First-principles data

When AlP (cubic, F-43m) is measured, the density is 2.4 g/cm³ (300 K). Calculations on AlP (P-6m2) with r2SCAN yield a density of 2.894 g cm⁻³, an average nearest-neighbour interatomic distance of 2.553 Å, a unit-cell edge length a of 3.562 Å, a lattice parameter c of 3.027 Å and a d_min(Al–any atom) of 2.553 Å.

Measurements on HfRh (Pm-3m) find a = 3.227 Å (experimental value quoted from Pearson's Handbook). With PBEsol, we obtain for B2 HfRh a density of 13.93 g cm⁻³, an average nearest-neighbour interatomic distance of 2.793 Å, a unit-cell edge length a of 3.225 Å and a mean bond length between the Hf site and its 8 nearest neighbours of 2.793 Å.

Calculations on BaCa3O4 (Pm-3m) with r2SCAN yield a density of 4.152 g cm⁻³, an average nearest-neighbour interatomic distance of 2.524 Å, a unit-cell edge length a of 5.048 Å and an average bond length from Ca to its 6 closest atoms of 2.524 Å.

Calculations on TiFeNiAl (F-43m) (under biaxial strain of +1.5% in the (001) plane) with r2SCAN yield a density of 6.215 g cm⁻³, an average nearest-neighbour interatomic distance of 2.543 Å, a shortest Al nearest-neighbour distance of 2.543 Å, a maximum first-shell bond length around aluminum of 2.543 Å and an out-of-plane strain normal to (001) of -1.269 %.

With r2SCAN, we obtain for Cd3Hg2Zn2S7 (R3m) a density of 5.442 g cm⁻³, an average nearest-neighbour interatomic distance of 2.462 Å, a unit-cell edge length a of 4.054 Å, a lattice parameter c of 70.34 Å and a mean bond length between the S site and its 4 nearest neighbours of 2.495 Å.

With r2SCAN, we obtain for KSrTlCl6 (P312) a density of 3.045 g cm⁻³, an average nearest-neighbour interatomic distance of 2.710 Å, a unit-cell edge length a of 7.187 Å, a lattice parameter c of 6.629 Å and a mean bond length between the K site and its 6 nearest neighbours of 3.170 Å.

With HSE06, we obtain for Fr2Ga2Bi2O (C2/m) a density of 7.146 g cm⁻³, an average nearest-neighbour interatomic distance of 2.592 Å, a unit-cell edge length a of 13.20 Å, a unit-cell parameter b of 4.585 Å, a lattice parameter c of 9.159 Å and an angle β between the conventional lattice vectors a and c of 121.3 deg.

Calculations on CaMgBiH (P4/nmm) with r2SCAN yield a density of 5.170 g cm⁻³, an average nearest-neighbour interatomic distance of 2.672 Å, a unit-cell edge length a of 4.430 Å, a lattice parameter c of 8.980 Å and a mean bond length between the Ca site and its 4 nearest neighbours of 2.429 Å.

With r2SCAN, we obtain for CsKRb2Mg4Bi4 (I4mm) a density of 4.868 g cm⁻³, an average nearest-neighbour interatomic distance of 3.254 Å, a unit-cell edge length a of 7.029 Å, a lattice parameter c of 17.62 Å and a mean bond length between the Bi site and its 4 nearest neighbours of 3.005 Å.

With r2SCAN, we obtain for Li2HgSnTeSe3 (Cm) a density of 5.210 g cm⁻³, an average nearest-neighbour interatomic distance of 2.584 Å, a unit-cell edge length a of 8.651 Å, a unit-cell parameter b of 8.500 Å, a lattice parameter c of 7.403 Å and an angle β between the conventional lattice vectors a and c of 125.2 deg.

With r2SCAN, we obtain for RuMo2Al (Ama2) a density of 9.038 g cm⁻³, an average nearest-neighbour interatomic distance of 2.505 Å, a unit-cell edge length a of 4.875 Å, a unit-cell parameter b of 6.931 Å, a lattice parameter c of 6.959 Å and a mean bond length between the Ru site and its 14 nearest neighbours of 2.847 Å.

Calculations on Fe2CoGe (P4/mmm) with PBEsol yield a density of 8.924 g cm⁻³, an average nearest-neighbour interatomic distance of 2.459 Å, a unit-cell edge length a of 3.477 Å, a lattice parameter c of 3.743 Å and a mean bond length between the Co site and its 8 nearest neighbours of 2.507 Å.